Calculated properties

At the DFT (PBE) level, Cr3C2N (space group P-62m) (+1.6% biaxial strain in the (0001) plane) (remark: doubtful) shows an atomic volume of 8.4 Å3/atom.
According to DFT (PBEsol), hcp ruthenium (at a pressure of 6 GPa) has an atomic volume of 13.1 Å3/atom. Measurements on Ru (P63/mmc) at ambient pressure find a volume of 13.57 Å³/atom (diffraction).
At the BLYP level, ordered Ba$_{0.5}$Sr$_{0.5}$SnSe$_{3}$ (space group Imm2) shows an atomic volume of 32.7 Å3/atom.
At the GFN1-xTB (tight binding) level, Ga$_{4}$Al$_{3}$As$_{6}$Bi (space group I$\bar{4}$m2) shows an atomic volume of 25.0 Å3/atom.
At the SevenNet-0 (machine-learned potential) level, KLaRuO4 (space group I4mm) shows an atomic volume of 14.2 Å3/atom.
According to DFT (PBEsol), Zn$_{3}$GeO$_{4}$ (space group Cm) (at a pressure of 2 GPa) has an atomic volume of 12.4 Å3/atom.
At the DFT (PBE) level, TaPdGe (space group P4/nmm) shows an atomic volume of 17.2 Å3/atom.
At the WC level, Rb2FBr (space group P4/mbm) (+0.5% uniaxial strain along [100]) shows an atomic volume of 29.6 Å3/atom.
According to SevenNet-0 (machine-learned potential), Ta$_{6}$Mo (space group C2/m) (+1% [010] uniaxial strain) has an atomic volume of 17.9 Å3/atom.
According to DFT (PBEsol), wurtzite boron phosphide has an atomic volume of 11.5 Å3/atom. In experiments on BP (F-43m), the volume is 11.68 Å³/atom (diffraction).
According to MEAM (force field), iridium (Ir) (space group Fd$\bar{3}$m) has an atomic volume of 15.0 Å3/atom. Experiment gives Ir (Fm-3m) a volume of 14.15 Å³/atom (diffraction).
At the PET-MAD-S 1.6 (machine-learned potential) level, ordered Sn$_{0.4375}$Ge$_{0.125}$Si$_{0.4375}$ (space group P3m1) shows an atomic volume of 26.6 Å3/atom.
At the DFT (PBE) level, ScGaN2 (space group R3m) shows an atomic volume of 13.3 Å3/atom.
At the DFT (PBE) level, pyrite-type MgTe2 (space group Pa-3) shows an atomic volume of 29.9 Å3/atom. In the lab, it shows a volume of 28.89 Å³/atom (diffraction).
According to DFT (r2SCAN), ordered Zr$_{0.2}$Ti$_{0.8}$N (space group Immm) ((001)-plane biaxial strain: -1%) has an atomic volume of 10.0 Å3/atom.
According to SevenNet-0 (machine-learned potential), TaSiC2 (space group P3m1) (P3m1 order with 12% unlike pairs) has an atomic volume of 12.3 Å3/atom.
At the PET-OMAD-S+D3(BJ) (machine-learned potential) level, KLaTi$_{2}$O$_{6}$ (space group Fm$\bar{3}$m) shows an atomic volume of 11.6 Å3/atom.
According to BLYP, SnSiGe2 (space group I-42d) has an atomic volume of 27.6 Å3/atom.
According to DFT (PBE), AlB$_{3}$P$_{4}$ (space group P$\bar{4}$3m) (+1% [111] uniaxial strain) has an atomic volume of 14.1 Å3/atom.
According to DFT (r2SCAN), ordered In$_{0.5}$Ga$_{0.5}$Te (space group I4/mcm) (4 GPa, relaxed from I4/mcm) has an atomic volume of 27.3 Å3/atom.
At the SevenNet-0 (machine-learned potential) level, ordered LaSc$_{2}$In$_{0.5}$Ga$_{0.5}$N$_{4}$ (space group Cmmm) shows an atomic volume of 13.2 Å3/atom.
At the DFT (PBE) level, KTiAsCl$_{2}$ (space group P$\bar{6}$m2) shows an atomic volume of 28.3 Å3/atom.
According to DFT (LDA), MoFeGa2Ge2 (space group P-4m2) (-1.6% uniaxial strain along [100]) has an atomic volume of 15.1 Å3/atom.
According to DFT (PBEsol), Heusler LuCu2In (space group Fm-3m) has an atomic volume of 16.7 Å3/atom. When it is measured, the volume is 17.24 Å³/atom (diffraction).
According to SevenNet-l3i5 (machine-learned potential), Sc2AgCuCl8 (space group P-4) (+4.5% biaxial strain in the (110) plane) has an atomic volume of 31.6 Å3/atom.
At the PET-OMat-S (machine-learned potential) level, fcc copper (at a pressure of 16 GPa) shows an atomic volume of 10.8 Å3/atom. Experimentally, Cu (Fm-3m) at ambient pressure has a volume of 11.58 Å³/atom (diffraction).
At the DFT (r2SCAN) level, Ge$_{2}$SiN$_{4}$ (space group Cc) (-2% [010] uniaxial strain) shows an atomic volume of 10.6 Å3/atom.
According to DFT (PBE), VNiGe$_{2}$Si$_{2}$ (space group F222) has an atomic volume of 13.9 Å3/atom.
At the PBE+U level, K$_{4}$CdMn$_{3}$F$_{12}$ (space group Cmmm) shows an atomic volume of 16.1 Å3/atom.
At the DFT (LDA) level, rocksalt strontium telluride ((001)-plane biaxial strain: -1.6%) shows an atomic volume of 34.0 Å3/atom.
At the PET-OMAD-S (machine-learned potential) level, ReO3-type tungsten trioxide ((110)-plane biaxial strain: -1%) shows an atomic volume of 13.6 Å3/atom. In the lab, unstrained WO3 (P21/c) shows a volume of 13.22 Å³/atom (diffraction).
According to DFT (PBEsol), tantalum nitride (TaN) (space group P$\bar{6}$2m) (+1.6% [0001] uniaxial strain) has an atomic volume of 11.3 Å3/atom. Measurements on unstrained TaN (P-62m) find a volume of 11.34 Å³/atom (diffraction).